| crystal | symmetry | system | functional | calculated Eg [eV] | measured |
|---|---|---|---|---|---|
| rhombohedral Y6NbSe12 | R-3 | - | DFT-PBEsol | 0.00 | - |
| rhombohedral Cs4BeSb2 | R-3m | using the Cs4BeAs2 cell parameters | DFT-HSE06 | 2.03 | - |
| tetragonal Pb3Hf2O7 | I4/mmm | using the Ba3Hf2O7 cell parameters | WC | 1.98 | - |
| double perovskite NaLa2TaO6 | - | - | DFT-HSE06 | 5.74 | - |
| tetragonal Ti4TaIr3 | I4/mmm | - | HISS | 0.00 | - |
| 4H-ZnS | P63mc | +1% uniaxial strain along [0001], other dimensions held | DFT-HSE06 | 3.22 | unstrained ZnS (4H, P63mc): band gap 3.85 eV |
| n = 2 Ruddlesden–Popper Sr3Ti2O7 | - | (001) biaxial strain, ε = -1.6% | r2SCAN+D3(BJ)-ATM | 2.47 | unstrained Sr3Ti2O7 (I4/mmm): band gap 3.14 eV (powder, UV-visible diffuse reflectance) |
| B2NP | P-4m2 | at 4 GPa | TPSSh | 1.07 | - |
| RuB2-type osmium diboride | - | biaxially strained by +2% in the (001) plane, cell otherwise fixed | rev-vdW-DF2 | 0.00 | unstrained OsB2 (Pmmn): band gap 0 eV (a metal, no gap) |
| tetragonal Rb2PdCl4 (rubidium tetrachloropalladate) | P4/mmm | using the K2PdCl4 cell parameters | AM05 | 1.56 | - |
| monoclinic Ge4SSeTe2 | Pm | - | DFT-HSE06 | 1.09 | - |
| tetragonal PtAgCu6 | P4/mmm | - | AM05 | 0.00 | - |
| trigonal Cd3ZnSTe3 | P3m1 | - | DFT-HSE06 | 1.16 | - |
| brownmillerite-type Sr2In2O5 | - | -1.6% axial strain in the [100] direction | SG4 | 1.05 | - |
| Cd5ZnS4Se2 | Cm | - | HISS+SOC | 2.31 | - |
| triclinic In3Au6Bi2Sb | P1 | - | DFT-HSE06 | 0.00 | - |
| rhombohedral CaIn2TiO6 | R3 | pressurized to 9 GPa | DFT-HSE06 | 4.62 | - |
| trigonal MgCd3Te4 | P3m1 | using the MgZn3Te4 cell parameters | SCAN | 1.73 | - |
| rhombohedral CdSe (cadmium selenide) | R3m | - | DD-RSH-CAM | 1.90 | CdSe (hexagonal, P63mc): band gap 1.7 eV |
| triclinic SiGeO4 | P1 | - | DFT-PBEsol | 4.26 | - |
| monoclinic In3GaP3Sb | Cm | - | DFT-HSE06 | 0.32 | - |
| Ti4PtCu | P4/mmm | on the lattice of Ti4PtAg | DFT-HSE06 | 0.00 | - |
| SiCl4 | I-42m | on the lattice of SiBr4 | HSE06+D3 | 7.22 | - |
| trigonal PtAuIn2 | P-3m1 | - | WC | 0.00 | - |